Simulation summary

Pt1 Si1 Zn1 (No. 62); r2SCAN; distance between the nearest platinum and silicon atoms 2.39 angstrom; minimum Zn–Zn interatomic distance 2.60 angstrom
Fe1 O6 Sc2 Sn1 (No. 1); r2SCAN+U; energy above the convex hull 44 meV per atom; density 5.11 g cm⁻³; E_form (SOC) -2.806 eV per atom
C4H8K2N4NiO10 (No. 14); r2SCAN+U+rVV10; 2p-projected electron count per O site in the occupied bands 4.7; band center ε_2p − E_VBM of occupied O states -4.87 eV; 2p-projected electron count per N site in the occupied bands 3.4; band center ε_2p − E_VBM of occupied N states -5.45 eV; 1s-projected electron count per H site in the occupied bands 0.4; band center ε_1s − E_VBM of occupied H states -8.42 eV
C6H15N3O10P2 (No. 4); r2SCAN+rVV10; theoretical band gap 5.00 eV
Ba6 Ir1 Pt1 (No. 148); r2SCAN; avg. Bader charge (Ba) 0.72 e; avg. Bader charge (Ir) -2.30 e; avg. Bader charge (Pt) -2.00 e
RaAu2O4 (I41/a); r2SCAN; cell volume per atom 16.1 Å^3/atom
C3 Mo1 Sc2 (No. 55); r2SCAN; imaginary part of the interband dielectric function at 3 eV 11; imaginary part of the interband dielectric function at 5 eV 9.5
Hg1 Mn1 O8 Tc2 (No. 164); r2SCAN+U+rVV10; E_form -1.49 eV per atom
YAuOTe (P4/nmm); r2SCAN; density of states effective mass for electrons 1.5 m₀; effective density of states for electrons at T = 300 K 4.7e+19 cm^-3; energy difference between the first and second conduction bands 0.00 eV; valence-band hole effective mass 0.48 m₀; density-of-states mass m_d* for holes 2.9 m₀; effective density of states in the valence band at 300 K 1.2e+20 cm^-3
Cd3ZnO4 (Cmmm); r2SCAN; C44 59.1 GPa; C55 36.4 GPa; C66 60.6 GPa
Ca2 Ge3 Zn1 (No. 194); r2SCAN; C11 127 GPa; C12 43.4 GPa; C13 30.6 GPa; C33 69.0 GPa; C44 37.9 GPa
Ge1 I2 (No. 166); HSE06; theoretical band gap 2.59 eV [observed: Ge1 I2 (P-3m1): band gap 2.59 eV (optical measurement)]
Ag1 Pd2 Sb1 (No. 225); r2SCAN; 5p-projected electron count per Sb site in the occupied bands 3.4; centre of gravity of the occupied Sb 5p states with respect to the Fermi energy -4.17 eV
Ag6 Ba12 Ir1 (No. 148); r2SCAN; maximum ρλ over the transport axes 68.9 ×10⁻¹⁶ Ω m²
Be1 P1 (No. 12); r2SCAN; theoretical direct band gap 1.87 eV
Ge2 H1 N3 (No. 36); r2SCAN; cell volume per atom 11.6 Å^3/atom